Simulation summary

Formula	Space group	Case	Functional	Remark	Result	experiment
Ag2Hg	I4/mmm	-	LDA	-	density of states within about 0.2 eV of the Fermi energy 0.289 states/eV per atom; ⟨v_F⟩ 11.73 10⁵ m/s	-
RuNiCu3	I4mm	-2.4% biaxial strain in the (110) plane	r²SCAN	-	density of states within about 0.2 eV of the Fermi energy 0.950 states/eV per atom; energy relative to the unstrained structure 10.05 meV per atom; ⟨σ_∥⟩ (tension positive) -5.763 GPa	-
monoclinic CuZr	Cm	+2.4% uniaxial strain along [100], other dimensions held	r²SCAN	-	density of states within about 0.2 eV of the Fermi energy 0.941 states/eV per atom	-
ZrTi2N3	Immm	-3% biaxial strain in the (001) plane, other dimensions held	PBE	-	density of states within about 0.2 eV of the Fermi energy 0.402 states/eV per atom; energy relative to the unstrained structure 40.87 meV per atom; ⟨σ_∥⟩ (tension positive) -21.94 GPa	-
cubic Mn3Pt	Pm-3m	-	LDA (VWN)	not the ground state	density of states within about 0.2 eV of the Fermi energy 1.418 states/eV per atom; ⟨v_F⟩ 3.065 10⁵ m/s; spin polarisation near the Fermi level 11.59 %; maximum local spin moment 0.393 μ_B	ordered moment = 3 μB (for Mn, give or take 0.3, at 77 K, by neutron diffraction, on a powder)
CuNiO2	P-4m2	-	PBEsol	-	density of states within about 0.2 eV of the Fermi energy 0.622 states/eV per atom	-
MoIr	R-3m	-	r²SCAN	-	density of states within about 0.2 eV of the Fermi energy 0.769 states/eV per atom; ⟨v_F⟩ 6.563 10⁵ m/s	-
tetragonal As2LaRu2	I4/mmm	-	r²SCAN	-	density of states within about 0.2 eV of the Fermi energy 0.486 states/eV per atom	-
hexagonal P2Y	P6/mmm	-	r²SCAN	-	density of states within about 0.2 eV of the Fermi energy 0.362 states/eV per atom; ⟨v_F⟩ 10.30 10⁵ m/s	-
tetragonal CHf2Te2	I4/mmm	-	PBE	doubtful	density of states within about 0.2 eV of the Fermi energy 0.211 states/eV per atom	-
tetragonal Ba2O6TiV	P4/mmm	-	rSCAN	-	density of states within about 0.2 eV of the Fermi energy 0.209 states/eV per atom; spin polarisation near the Fermi level 99.96 %; maximum local spin moment 0.985 μ_B	-
cubic indium(II) sulfide	Pm-3m	-	PBE	-	density of states within about 0.2 eV of the Fermi energy 0.246 states/eV per atom; ⟨v_F⟩ 10.81 10⁵ m/s	-
α-BiLi	-	-	PBE	-	density of states within about 0.2 eV of the Fermi energy 0.321 states/eV per atom; ⟨v_F⟩ 13.15 10⁵ m/s	-
tetragonal F2NbS	P4/mmm	-4.5% biaxial strain in the (001) plane	PBEsol	-	density of states within about 0.2 eV of the Fermi energy 0.377 states/eV per atom; ⟨v_F⟩ 5.847 10⁵ m/s; energy relative to the unstrained structure 80.86 meV per atom; ⟨σ_∥⟩ (tension positive) -16.60 GPa	-
tetragonal InSi	I-4m2	-	PBEsol	-	density of states within about 0.2 eV of the Fermi energy 0.469 states/eV per atom; ⟨v_F⟩ 10.58 10⁵ m/s	-
rhombohedral NbSTe	R3m	-	PBE+D3(BJ)	-	density of states within about 0.2 eV of the Fermi energy 0.968 states/eV per atom; ⟨v_F⟩ 2.199 10⁵ m/s	-